- A15 Ti3Au, ε_biax = -1% in the (001) plane: EAM (force field) volume per atom 18.2 Å³ per atom; vs measured: unstrained Ti3Au (Pm-3n): volume 16.54 Å³/atom (diffraction)
- ZnSnO2 (P4mm, No. 99), 1 GPa: PET-OMat-S+D3(BJ) (machine-learned potential) volume per atom 15.8 Å³ per atom